DFT results

Crystal, Symmetry, Case, Functional, Remark, Result, observed
InAl₃Mg₄, R3̄m, -, PET-MAD-S 1.6 (machine-learned potential), -, heat of formation 0.02 eV/atom, -
cotunnite-type CaH₂, -, -, GGA-PBE, -, heat of formation -0.67 eV/atom, formation enthalpy = -186.2 kJ/mol (298 K)
bct In(100) slab, -, 10.1 Å film, GGA-PBEsol, -, WF 3.83 eV, In (I4/mmm): work function = 4.12 eV
VMoS₄, Pmma, -, PBE+D3(BJ), -, heat of formation -0.98 eV/atom, -
Cu₅Ni(010) slab, C2/m, 7.5 Å film, LDA, doubtful: it includes the strain energy of another functional's geometry, surface formation energy 2.16 J m-2, -
Al₂GaInO₆, Cm, -, HSEsol, -, computed largest energy gap near the Fermi level 4.082 eV; computed energy gap between occupied and unoccupied states 4.082 eV, -
Si₄GeSn₃, P2, "neutral point defect V(Si) (site 2 of 3), 32-atom cell, from the pure elements", GGA-PBE, -, defect formation energy 1.47 eV, -
CaF2, -, "(111) film, about 9 Å thick, with Br for the outermost F", GGA-PBEsol, -, ionisation energy 7.47 eV, -
HfSnSi2O8, I-4m2, -, GGA-PBE, -, computed bandgap energy 2.63 eV, -
Sn₄As₃, R3̄m, "point defect Sb(As) (site 1 of 2), 1 in 12", PET-MAD-S 1.6 (machine-learned potential), -, substitutional energy 0.26 eV, -
RbAgB2F8, Amm2, -, GGA-PBEsol, doubtful, harmonic average of the effective mass of holes over crystal directions 5.052 m₀, -
TiSe, -, "(100) film, about 10 Å thick, with B for the outermost Se", GGA-PBEsol, -, WF 5.04 eV, -